Computed values

| Crystal | Space group | System | Method | Remark | Magnetic moment [μB/atom] | lab value |
|---|---|---|---|---|---|---|
| wolframite-type NiMoO4 | - | -1% (001) biaxial strain | PBEsol+U | not the ground state | 0.33 | - |
| Au2CrO2 | P-3m1 | +0.5% biaxial strain in the (0001) plane | HSE06 | doubtful: the k-mesh, or the interpolation on it, may be too coarse | 0.59 | - |
| C15 LaCo2 | Fd-3m, no. 227 | - | PBEsol | - | 0.15 | - |
| NaMnSb (sodium manganese antimonide) | P4/nmm, no. 129 | [100] axis strained uniaxially by -1% | r2SCAN+rVV10 | - | 0.00 | - |
| intermetallic Fe3MoAl2 | P3m1, no. 156 | - | HSE06 | - | 1.33 | - |
| intermetallic Fe3AlNi2 | P3m1, no. 156 | - | PBEsol | doubtful | 0.16 | - |
| perovskite-type SmRh3B | - | - | HSE06 | - | 0.85 | - |
| LaY5Mo2O12 (lanthanum yttrium molybdenum oxide) | P1, no. 1 | - | HSE06 | - | 0.30 | - |
| Mn2CoAl | F-43m | -1.5% biaxial strain in the (110) plane | PBEsol | doubtful | 0.50 | unstrained Mn2CoAl (F-43m): saturation moment per atom = 0.5 μB (polycrystal, 5 K, SQUID magnetometry) |
| Mn2InGe (manganese indium germanide) | I4mm, no. 107 | - | r2SCAN+rVV10 | - | 1.71 | - |
| L12 Fe3Pt | Pm-3m, no. 221 | - | r²SCAN | - | 2.33 | saturation moment per atom = 2.24 μB (Cu3Au type, 0 K, ordered state) |
| Hf3V2In | Cmmm | - | r2SCAN+rVV10 | - | 0.82 | - |